First-principles data

Q: What does PET-OMAD-S (machine-learned potential) give for MgAg2SnS4 in I-4?
A: The C44 is 22.35 GPa, the Poisson's ratio (Hill) is 0.371, the polycrystalline longitudinal sound velocity is 4.254 km/s, the S-wave velocity of the polycrystalline material is 1.929 km/s and the θD from the mean sound velocity is 227.0 K.

Task: estimate the DFT-r2SCAN result for BaMoAsO6 in P312.
Answer: E_f -2.16 eV/atom

Task: estimate the vdW-DF-cx result for FeGaGe in F-43m.
Answer: lowest ω_opt(Γ) (< 0 if imaginary) 203.4 1/cm

Q: What does DFT-PBEsol give for LaAg2Al2 in I4/mmm (+1.5% biaxial strain in the (110) plane, other dimensions held)?
A: The density of states within about 0.2 eV of the Fermi energy is 0.667 states/eV per atom, the total energy per atom referenced to zero strain is 5.369 meV per atom and the mean in-plane stress (negative in compression) is 2.609 GPa.

Q: What does DFT-r2SCAN give for AlBN2 in R3m (+3% biaxial strain in the (0001) plane)?
A: The total energy per atom referenced to zero strain is 25.15 meV per atom and the mean in-plane stress (negative in compression) is 15.88 GPa.

Q: What does evGW0@r2SCAN give for SrCaAuSb in F-43m (+1.5% strain along [100], no Poisson relaxation)?
A: The calculated minimum vertical band gap is 0.789 eV.

Task: estimate the vdW-DF3-opt2 result for BaS3 (barium trisulfide) in Aea2.
Answer: E_f -1.25 eV/atom

Task: estimate the DFT-PBEsol result for TiNb3C2 in P3m1.
Answer: (ρλ)_c 17.00 10⁻¹⁶ Ω m²

Task: estimate the DFT-r2SCAN result for BeAl2Te3Se in P1.
Answer: E_f -0.63 eV/atom

Task: estimate the DFT (LDA) result for ZrTiFe2 in P4/mmm (remark: doubtful).
Answer: average Fermi velocity 2.341 10⁵ m/s

Task: estimate the OFR2 result for NbCu3 in I4/mmm.
Answer: calculated bandgap energy 0.00 eV

Task: estimate the DFT-PBEsol result for LiInTe2 (lithium indium telluride) in P-3m1 (uniaxial strain ε = -1.5% along [11-20]).
Answer: average volume per atom 26.0 A^3/atom

Task: estimate the PET-MAD-S 1.6 (machine-learned potential) result for CdZnGa4O8 in R3m.
Answer: average volume per atom 10.9 A^3/atom

Q: What does DFT-r2SCAN give for CaZrCu2 in P4/mmm?
A: The average volume per atom is 19.6 A^3/atom.

Task: estimate the DFT-r2SCAN result for InBiTa2O8 in P-1.
Answer: density 8.830 g/cc, mean distance to the closest neighbouring atom 1.982 Å, cell parameter a 5.368 Å, b-axis lattice constant 7.600 Å, cell parameter along the c axis 7.642 Å and average distance from Bi to its 7 nearest neighbors 2.451 Å

Task: estimate the AM05 result for Zn3Pt6CoNi2 in C2/m.
Answer: density of states within about 0.4 eV of the Fermi energy 0.866 states/eV per atom, spin polarization near the Fermi level -32.30 % and max. atomic spin moment ms 1.797 Bohr magnetons

Task: estimate the DFT-r2SCAN result for KPt2Se3 in R-3m (remark: without LO-TO splitting).
Answer: maximum zone-center phonon frequency (no LO-TO splitting) 225 1/cm

Task: estimate the HISS result for Nb3Ru4Al in I4/mmm.
Answer: density of states within about 0.2 eV of the Fermi energy 0.352 states/eV per atom

Task: estimate the PET-MAD-S 1.6 (machine-learned potential) result for TaNbCSn in P-3m1 (remark: without LO-TO splitting).
Answer: maximum zone-center phonon frequency (no LO-TO splitting) 553 1/cm

Q: What does DFT-HSE06 give for K2NiF4-type dicalcium silicate (+2% (100) biaxial strain)?
A: The average volume per atom is 10.8 A^3/atom.
Measurements on unstrained Ca2SiO4 (P21/c) find a volume of 12.37 Å³/atom (diffraction).

Q: What does TPSS give for Hf2SiN4 in P-3m1?
A: The E_f is -0.97 eV/atom.

Q: What does DFT-PBEsol give for YAsO2F2 in P-4m2?
A: The directionally averaged hole effective mass (harmonic mean) is 1.135 mₑ and the median ħω of optical transitions is 6.162 eV.

Task: estimate the PET-OMat-S (machine-learned potential) result for ScHfMo4 in F-43m (external pressure of 2.5 GPa).
Answer: lowest ω_opt(Γ) (< 0 if imaginary) 134.8 1/cm

Q: What does DFT-PBEsol give for Y2CoCuC in P4/mmm?
A: The density of states within about 0.2 eV of the Fermi energy is 0.384 states/eV per atom, the Voigt–Reuss–Hill shear modulus is 61.30 GPa, the E_Hill is 156.8 GPa, the C11 is 235.1 GPa, the C12 is 41.59 GPa and the C13 is 41.41 GPa.